First-principles data

[DFT (PBEsol)] AgCuS [Cmcm, No. 63], (001) biaxial strain, ε = -1.5% (remark: doubtful: it relaxed to a cell whose proportions differ from the given one's by over 8%): computed band gap = 0.64 eV [measured: unstrained AgCuS (room-temperature orthorhombic (beta), Cmc21): band gap = 1.25 eV (powder, 300 K, diffuse reflectance)]
[rVV10] HgGaSe2 [I-42m, No. 121]: computed band gap = 0.15 eV
[DFT (PBEsol)] Na4IrO4 [I4/m]: computed band gap = 0.45 eV
[HSE06@PBE] MgZnO2 [Pmn21], -1% biaxial strain in the (001) plane: computed band gap = 3.54 eV [measured: Mg0.5Zn0.5O (alloy): band gap = 4.5 eV (film, metastable solid solution)]
[DFT-LDA] ZrNb3Al2C2 [P3m1, No. 156]: computed band gap = 0.00 eV
[PBEsol+SOC] rock-salt LaP, (001) biaxial strain, ε = -1.5%: computed band gap = 0.00 eV
[DFT (PBEsol)] ordered Hf0.5Ti0.5Si2 [Amm2, No. 38], uniaxially strained by +2% along [001]: computed band gap = 0.00 eV
[HSE06@PBE] NaNCO [R3m]: computed band gap = 5.88 eV
[DFT-LDA] In2Ga2AlN5 [Imm2], +2% biaxial strain in the (001) plane, other dimensions held: computed band gap = 0.76 eV
[PBE+D3(BJ)] SnZrGe2Se8 [Pmm2, No. 25], at a pressure of 8 GPa: computed band gap = 0.00 eV
[r2SCAN meta-GGA] Li2PbSb2O7 [I4/mmm, No. 139]: computed band gap = 1.26 eV
[HSE06@PBE] HfSn3S8 [P2/m], +1% biaxial strain in the (001) plane, other dimensions held: computed band gap = 0.90 eV
[optB86b-vdW] delta3-MoN, (0001) biaxial strain, ε = +0.8%: computed band gap = 0.00 eV [measured: unstrained MoN (hexagonal, ordered, P63mc): band gap = 0 eV (a metal, no gap)]
[B3LYP] Sn4SiGe3N8 [P1]: computed band gap = 2.49 eV
[GW (G₀W₀@PBE)] CuAu-ordered GaAlN2 [P-4m2]: computed band gap = 4.31 eV
[DFT (PBE)] ordered Ga0.4Al0.6Sb [Cm, No. 8]: computed band gap = 0.58 eV
[rVV10] WTaTe4 [P-3m1, No. 164]: computed band gap = 0.00 eV
[DFT (PBE)] HfOs [Pm-3m], +2% biaxial strain in the (111) plane: computed band gap = 0.00 eV
[HSE06 hybrid DFT] MnFe2Al [I4/mmm, No. 139], (100) biaxial strain, ε = -1%: computed band gap = 0.28 eV
[HSE06@PBE] PbSi2N4 [I-42d, No. 122]: computed band gap = 1.94 eV
[GW (G₀W₀@PBE)] ordered Sc0.5Al0.5BN2 [P-42m, No. 111]: computed band gap = 3.25 eV
[DFT (PBE)] LuSeF [R-3m, No. 166], constrained to the LuSF lattice: computed band gap = 1.56 eV
[DFT-LDA] Rb4NCl [C2/m, No. 12], (001) biaxial strain, ε = -2.4% (remark: doubtful: it relaxed to a cell whose proportions differ from the given one's by over 8%): computed band gap = 0.00 eV
[rVV10] PtS2 [P-3m1], +2% biaxial strain in the (0001) plane: computed band gap = 0.25 eV [measured: unstrained PtS2 (P-3m1): band gap = 0.95 eV (layer-type structure)]
[DFT (PBE)] MoRu [P-6m2, No. 187], +1.6% equibiaxial strain in (0001), other strain components zero: computed band gap = 0.00 eV [measured: unstrained Mo0.5Ru0.5 (alloy): band gap = 0 eV (a metal, no gap)]
[HSE06@PBE] In2AlN3 [P3m1, No. 156]: computed band gap = 1.32 eV
[AM05] NbMoN2 [R-3m, No. 166]: computed band gap = 0.00 eV
[GW (G₀W₀@LDA)] ReO3-type AlF3, uniaxially strained by -1.5% along [001]: computed band gap = 12.53 eV [measured: unstrained AlF3 (R-3c): band gap = 11.0 eV (approximate value)]
[PBE+D3(BJ)] PbHgSeTe [R3m, No. 160]: computed band gap = 0.64 eV
[DFT (PBE)] KLaSn2O6 [P4/mmm, No. 123], at a pressure of 2.5 GPa: computed band gap = 1.72 eV
[SCAN] ordered MgS0.5Se0.5 [R3m, No. 160]: computed band gap = 3.42 eV
[DFT-LDA] Co5Pt2Cu [P3m1], +0.5% biaxial strain in the (0001) plane: computed band gap = 0.00 eV